Simulation summary

formula & space group & system & functional & remark & result & experiment \\
\hline
IrTeBr & P3m1, trigonal & - & DFT (LDA) & - & calculated band gap Eg 0.86 eV & - \\
β-magnesium pyrophosphate & C2/m, monoclinic & - & DFT (PBEsol) & - & V/N 10.7 A^3/atom & volume = 10.69 Å³/atom (diffraction) \\
yttrium iridium boride (Y2Ir6B) & Fm-3m, cubic & +2% biaxial strain in the (001) plane & DFT (LDA) & - & electronic DOS in a window of about ±0.2 eV centered on the Fermi energy 0.487 states/eV per atom & - \\
Li2SnS2Se & Cmc2_1, orthorhombic & - & PET-OMAD-S+D3(BJ) (machine-learned potential) & - & bulk modulus B0 35 GPa & - \\
niobium vanadium oxide (Nb3VO6) & P6_322, hexagonal & - & DFT (PBEsol) & - & heat of formation -2.50 eV atom⁻¹ & - \\
intermetallic MgIrLi2 & I4/mmm, tetragonal & - & hybrid DFT (HSE06) & doubtful: it includes the strain energy of another functional's geometry & heat of formation -0.13 eV atom⁻¹ & - \\
hafnium vanadium germanide (Hf2VGe2) & P4/mbm, tetragonal & - & PET-OMat-S (machine-learned potential) & - & V/N 17.4 A^3/atom & - \\
intermetallic Hf8Ru3Ni & P4/mmm, tetragonal & - & DFT (r2SCAN) & - & heat of formation -0.44 eV atom⁻¹ & - \\
NaInO2 (sodium indate) & I-42d, tetragonal & - & DFT (r2SCAN) & - & hole effective mass mh* harmonically averaged over directions 1.000 m_e & - \\
intermetallic Pt2Cu3Ag2 & R3m, rhombohedral & - & DFT (r2SCAN) & - & heat of formation -0.04 eV atom⁻¹ & - \\
Fr2AsOF5 & I4mm, tetragonal & - & hybrid DFT (HSE06) & - & calculated band gap Eg 5.18 eV & - \\
intermetallic Ni8In & I4/mmm, tetragonal & spins alternating (001) planes & MS-B86bl & doubtful: it includes the strain energy of another functional's geometry & total energy relative to the FM-initialised calculation 42.06 meV per Ni atom & - \\
LaLuGeN2O2 & P3m1, trigonal & - & B3PW91 & - & calculated band gap Eg 2.87 eV & - \\
indium scandium gallium nitride (In2Sc3GaN6) & Pm, monoclinic & - & DFT (r2SCAN) & - & lattice parameter a 5.566 Å; unit-cell parameter b 3.204 Å; lattice parameter c 7.791 Å; D_calc 6.195 g/cm^3; ⟨dNN⟩ 2.220 Å; lattice angle β of the conventional cell 90.42 degrees & - \\
intermetallic Au4Cu3Hg & I4/mmm, tetragonal & on the lattice of Au4Cu3Zn & DFT (PBEsol) & - & calculated band gap Eg 0.00 eV & - \\
zirconium niobium antimonide (Zr2NbSb) & P4/mmm, tetragonal & - & DFT (PBEsol) & - & heat of formation -0.43 eV atom⁻¹ & - \\
AgAlPbSe4 & I-4 & - & PET-OMAD-S (machine-learned potential) & - & heat of formation -0.35 eV atom⁻¹ & - \\
Ta5Cu3 & P4/mmm & - & PET-OMAD-S (machine-learned potential) & - & bulk modulus B0 182 GPa & - \\
intermetallic FePt3Ni12 & P4/mmm, tetragonal & at 2 GPa & MACE-MPA-0 (machine-learned potential) & - & V/N 11.9 A^3/atom & - \\
platinum silicide (Pt2Si3) & P6_3/mmc, hexagonal & - & DFT (PBEsol) & - & calculated band gap Eg 0.00 eV & - \\
yttrium scandium gold silicide (YScAu2Si2) & P3m1, trigonal & at 8 GPa & DFT (r2SCAN) & - & lattice parameter a 4.227 Å; lattice parameter c 6.927 Å; D_calc 9.046 g/cm^3; ⟨dNN⟩ 2.608 Å; shortest Y–X distance (X in the first shell) 2.884 Å; longest Y bond length in the first coordination shell 3.470 Å & - \\
intermetallic Fe7Co & Fm-3m, cubic & - & EAM (force field) & - & V/N 11.7 A^3/atom & - \\
NbTiW4CN5 & Pm, monoclinic & - & DFT (PBEsol) & - & V/N 10.0 A^3/atom & - \\
Mo2S2SeTe & P3m1, trigonal & -3% biaxial strain in the (0001) plane & MACE-MPA-0+D3(BJ) (machine-learned potential) & - & lowest zone-center optical phonon frequency (negative if imaginary) 17.87 cm^-1 & - \\
intermetallic Pd4Cu3Sn2 & C2/m, monoclinic & +2% biaxial strain in the (100) plane & BLYP & - & electronic DOS in a window of about ±0.2 eV centered on the Fermi energy 0.293 states/eV per atom & - \\
niobium tantalum oxide (Nb3TaO8) & Pmmm, orthorhombic & - & DFT (r2SCAN) & - & V/N 11.8 A^3/atom & - \\
intermetallic Hf4Co2NiPt & Pm, monoclinic & at 10 GPa & DFT (PBEsol) & - & calculated band gap Eg 0.00 eV & - \\
La4Zn2In & R-3m & - & AM05 & - & electronic DOS in a window of about ±0.2 eV centered on the Fermi energy 1.141 states/eV per atom & - \\
CsRbOsO4 & I-4 & - & MACE-MPA-0 (machine-learned potential) & - & Voigt–Reuss–Hill shear modulus 3.16 GPa; VRH-averaged elastic modulus E 8.96 GPa; single-crystal elastic constant C11 34.47 GPa; single-crystal elastic constant C12 14.24 GPa; single-crystal elastic constant C13 11.36 GPa; single-crystal elastic constant C33 22.53 GPa & - \\
SrMoF6 & Fm-3m & - & DFT (PBEsol) & - & bulk modulus B0 52 GPa & - \\
intermetallic Mo3Pt5 & P4/mmm, tetragonal & - & r2SCAN+rVV10 & - & heat of formation -0.34 eV atom⁻¹ & - \\
zinc magnesium oxide (Zn3MgO) & Pm-3m, cubic & - & MACE-MPA-0 (machine-learned potential) & - & V/N 12.3 A^3/atom & - \\